DFT results

We ran GGA-PBE on GaSc3N4 [Pm] and found that its average volume per atom is 13.1 A^3/atom.
When SnSi2O6 [#21] is calculated with rigid-ion Morse (force field), the average volume per atom is 16.8 A^3/atom.
When GeSe (high-temperature cubic B1, Fm-3m) at ambient pressure is measured, a = 5.73 Å. When GeSe (orthorhombic, Pnma) at ambient pressure is measured, the density is 5.6 g/cm³ (298 K). When cubic germanium(II) selenide (under an applied pressure of 1.5 GPa) is calculated with GGA-PBEsol, the cell parameter a is 5.516 Å, the density is 6.001 g cm⁻³, the mean nearest-neighbor separation is 2.758 Å, the minimum distance from Se to its nearest neighbors is 2.758 Å, the maximum distance from Se to its first-shell neighbors is 2.758 Å and the relative volume change is -2.071 %.
We ran AM05 on Ti2N2O [Cmc21] (+1.5% biaxial strain in the (010) plane, other dimensions held) and found that its calculated lowest direct bandgap is 2.066 eV.
When Li4Au2AlPb [#160] is calculated with PET-OMAD-S (machine-learned potential), the formation energy is -0.45 eV per atom.
We ran LDA on Ti3Ir3GeSi2 [P-62m] and found that its N(E) within ~0.2 eV of EF is 0.674 states/eV per atom.
When zinc-blende SiGe [F-43m] is calculated with r²SCAN, the average volume per atom is 21.4 A^3/atom.
We ran GGA-PBEsol on InZnAs [#216] and found that its N(E) within ~0.2 eV of EF is 0.323 states/eV per atom and its avg. Fermi velocity vF is 8.457 10⁵ m/s.
When ZrTiWSi6 [#3] (-1.5% equibiaxial strain in (001)) is calculated with PET-OMAD-S (machine-learned potential), the average volume per atom is 14.0 A^3/atom.
When Al3As2Sb [#44] (under +2.25% shear between [100] and [001]) is calculated with GGA-PBE, the direction-averaged hole mass mh (harmonic mean) is 0.205 mₑ, the strain energy per atom is 1.801 meV per atom and the shearing stress is 1.010 GPa.
When tin(II) oxide [#12] is calculated with LDA, the N(E) within ~0.2 eV of EF is 0.184 states/eV per atom.
When Mn2CoPd [P4/mmm] is calculated with GGA-PBEsol, the magnetization M is 2.25 μB/atom.
In the lab, unstrained ZnAu (CsCl type, Pm-3m) shows a band gap of 0 eV (a metal, no gap). We ran GGA-PBEsol on CsCl-type ZnAu (with the lattice vectors of TiAu) and found that its calculated E_gap is 0.00 eV.
We ran GGA-PBE on WCu [#221] and found that its average volume per atom is 14.0 A^3/atom.
When BaPbSn2O6 [#38] (+0.5% equibiaxial strain in (001)) is calculated with PBE+D3(BJ), the me* is 0.23 mₑ.
When AlB2N3 [Cmcm] is calculated with r2SCAN+rVV10 (remark: doubtful), the me* is 0.58 mₑ.
We ran r²SCAN on BaAl2HfO6 [P4/mmm] (at 1.5 GPa) and found that its average volume per atom is 10.3 A^3/atom.
In the lab, LiF (Fm-3m) shows a volume of 8.17 Å³/atom (diffraction). When LiF [Fm-3m] is calculated with SevenNet-l3i5 (machine-learned potential), the average volume per atom is 8.5 A^3/atom.
When gadolinium dodecaboride [#225] (ε_[110] = +1%, uniaxial) is calculated with MACE-MPA-0 (machine-learned potential), the average volume per atom is 8.2 A^3/atom.
We ran MACE-MPA-0 (machine-learned potential) on PdAg4Cd2In [R-3m] and found that its average volume per atom is 18.9 A^3/atom.
We ran WC on CsAu3S2 [#164] and found that its direction-averaged hole mass mh (harmonic mean) is 0.552 mₑ.
We ran WC on YInAlN3 [#156] (-2% equibiaxial strain in (0001)) and found that its me* is 0.42 mₑ.
We ran SevenNet-l3i5 (machine-learned potential) on Zn2HfSiO6 [#146] (remark: without LO-TO splitting) and found that its highest optical phonon frequency at Γ is 672 1/cm.
When titanium(III) nitride [#194] is calculated with GGA-PBEsol (remark: doubtful), the avg. Fermi velocity vF is 3.725 10⁵ m/s.